Calculated properties

PbSnSSe [P2/m], -0.8% biaxial strain in the (010) plane by hybrid DFT (HSE06) → energy relative to the unstrained cell 1.765 meV/atom, mean in-plane stress, positive in tension -0.625 GPa
AlLa₂LuO₆ [R3̄] by DFT (r2SCAN) → static dielectric constant 31.8
L12 MnNi3 [Pm-3m] by DFT (r2SCAN) → volume 11.2 Å³ per atom; vs lab value: volume = 11.60 Å³/atom (diffraction)
GeInPt₆ [I4̄2m] by MACE-MPA-0 (machine-learned potential) → volume 16.1 Å³ per atom
ordered Li₃As₀.₅P₀.₅ [P6̄m2], 1/1 superlattice by PET-OMat-S (machine-learned potential) → mean lattice thermal conductivity at 300 K 2.574 W/(m K), lattice thermal conductivity across the c axis at 300 K 2.724 W/(m K), lattice thermal conductivity along the c axis at 300 K 2.273 W/(m K), mean lattice thermal conductivity at 300 K with a single isotope of each element 2.587 W/(m K)
Cs4AuCuAs2 [C2/m], +1.5% uniaxial strain along [100], other dimensions held by DFT (PBEsol) → lowest optical phonon at the zone centre (negative if imaginary) 34.11 cm⁻¹
GaMg₂Pd₂ [Immm] by DFT (r2SCAN) → density of states within about 0.2 eV of the Fermi level 0.339 states/eV per atom
AlHfSe [P4/nmm] by MACE-MPA-0 (machine-learned potential) (remark: without LO-TO splitting) → highest zone-center phonon 313 cm⁻¹
BrCl₃CsOV [P1] by TPSS → computed smallest direct gap 1.031 eV
BaCa₃Pd [Pm3̄m] by DFT (LDA) (remark: doubtful) → density of states within about 0.2 eV of the Fermi level 0.860 states/eV per atom
InGaAl2P4 [P-4m2] by DFT (LDA) → computed smallest direct gap 1.557 eV
GaPd₂Sc [P6₃/mmc] by DFT (PBEsol) → density of states within about 0.2 eV of the Fermi level 0.633 states/eV per atom, shear modulus (Hill average) 37.43 GPa, Young's modulus (Hill average) 102.9 GPa, elastic constant C11 200.0 GPa, elastic constant C12 122.3 GPa, elastic constant C13 99.38 GPa